Compound	Symmetry	Case	Functional	Result	experiment
O6Se2Ti	No. 146	bismuth-for-titanium substitution (BiTi), 1 in every 4 substituted	r²SCAN0	calculated widest gap near the Fermi level 2.629 eV; calculated gap between filled and empty levels 1.431 eV; net spin moment of the cell 1 μB; largest spin moment on one atom 0.138 μB	-
ordered BeSe0.5Te0.5	No. 115	neutral oxygen interstitial defect (O_i), simulation box of 32 atoms	PBEsol	calculated widest gap near the Fermi level 1.353 eV; calculated gap between filled and empty levels 1.353 eV	-
O2PdRa	No. 63	neutral oxygen vacancy (VO), simulation box of 32 atoms	r2SCAN	calculated widest gap near the Fermi level 0.370 eV; calculated gap between filled and empty levels 0.328 eV	-
Cu2RbS4V	No. 40	cesium-for-rubidium substitution (Cs_Rb), 1 in every 4 substituted	PBEsol	calculated widest gap near the Fermi level 1.124 eV; calculated gap between filled and empty levels 1.124 eV	undoped Cu2RbS4V (Ama2): band gap 1.45 eV (optical measurement)
rocksalt MgSe	-	niobium-for-magnesium substitution (NbMg), 1 in every 16 substituted	evGW0@r²SCAN	calculated widest gap near the Fermi level 1.734 eV; calculated gap between filled and empty levels 1.006 eV	undoped MgSe (zinc blende, F-43m): band gap 4.05 eV (300 K)
Hg2SeTe2Zn	No. 156	neutral selenium vacancy (VSe), simulation box of 24 atoms	HSE06	calculated widest gap near the Fermi level 0.720 eV; calculated gap between filled and empty levels 0.720 eV	-
HfRaS3	No. 38	-	DSH	calculated widest gap near the Fermi level 1.636 eV; calculated gap between filled and empty levels 1.636 eV	-
KSrNb2O6F	Immm	-	r²SCAN+rVV10	calculated widest gap near the Fermi level 2.425 eV; calculated gap between filled and empty levels 2.425 eV	-
Al2AsIn3Sb4	No. 119	selenium-for-arsenic substitution (SeAs), 1 in every 5 substituted	HSE06	calculated widest gap near the Fermi level 0.534 eV; calculated gap between filled and empty levels 0.000 eV	-
AgBO2	No. 12	silicon-for-boron substitution (SiB), 1 in every 8 substituted	HSE06	calculated widest gap near the Fermi level 2.583 eV	-
AlGa3In3Sb7	No. 8	-	r2SCAN	calculated widest gap near the Fermi level 0.341 eV; calculated gap between filled and empty levels 0.341 eV	-
cubic antiperovskite HNa3Te	-	neutral tellurium vacancy (VTe), simulation box of 40 atoms	r²SCAN+rVV10	calculated widest gap near the Fermi level 1.530 eV; calculated gap between filled and empty levels 0.777 eV	-
Br3Mo	No. 59	-	HISS	calculated widest gap near the Fermi level 3.814 eV; calculated gap between filled and empty levels 3.814 eV; largest spin moment on one atom 2.287 μB	-
CaCs2F6Mn	No. 225	-	r2SCAN	calculated widest gap near the Fermi level 4.228 eV; calculated gap between filled and empty levels 4.228 eV	-
La2Zn2AsSbO2	P4mm	Ga substituting for Zn, 6.25% Ga	HSE06	calculated widest gap near the Fermi level 0.478 eV; calculated gap between filled and empty levels 0.000 eV	-
CsIn2O2Rb	No. 8	-	HSE06	calculated widest gap near the Fermi level 1.314 eV; calculated gap between filled and empty levels 1.314 eV	-